Calculated properties

crystal, symmetry, system, method, remark, atomic volume [A^3/atom], lab value
LaYO3, "P-3m1, No. 164", -, PBEsol, -, 14.6, -
ZrTi2PdSi4, "Pmmm, No. 47", -, PBEsol, -, 14.9, -
VGe2, Pnma, -, MACE-MPA-0 (machine-learned potential), -, 15.3, -
Sc3InN4, C2/m, +2.25% biaxial strain in the (001) plane, PBE, -, 12.3, -
NaTiSSe, "Pmm2, No. 25", +3% (001) biaxial strain, PET-OMat-S (machine-learned potential), -, 27.6, -
Au2IBr, I41md, -, PBE+D3(BJ), -, 30.9, -
Fe2Co3Ni3, Pmmm, -, CHGNet 0.3.0 (machine-learned potential), -, 11.0, -
Zr2Pt3S2Se8, P-3m1, -, GFN1-xTB (tight binding), doubtful: it relaxed to a cell whose proportions differ from the given one's by over 8%, 20.0, -
zinc blende AlAs, -, -3% (001) biaxial strain, CHGNet 0.3.0+D3(BJ) (machine-learned potential), -, 22.4, unstrained AlAs (F-43m): volume = 22.67 Å³/atom (diffraction)
WMo2VS8, "Pmm2, No. 25", -, PBE+D3(BJ), -, 17.0, -
TiRuAl2, "Fm-3m, No. 225", P = 4.5 GPa, CHGNet 0.3.0 (machine-learned potential), -, 14.1, -
ordered ZnSe0.5Te0.5, "R3m, No. 160", -1.2% (0001) biaxial strain, Stillinger-Weber (force field), -, 25.2, -
CuBi, R-3m, -, PBEsol, -, 21.1, -
ZrSn3S4Se4, "P3m1, No. 156", +2.4% (0001) biaxial strain, PET-MAD-S 1.6+D3(BJ) (machine-learned potential), -, 25.2, -
MgCu2, "I4/mmm, No. 139", -, PET-MAD-S 1.6 (machine-learned potential), -, 13.9, MgCu2 (Fd-3m): volume = 14.42 Å³/atom (diffraction)
AuIn2Sb2, "P-1, No. 2", +1.5% (001) biaxial strain, PET-OMAD-S (machine-learned potential), -, 25.0, -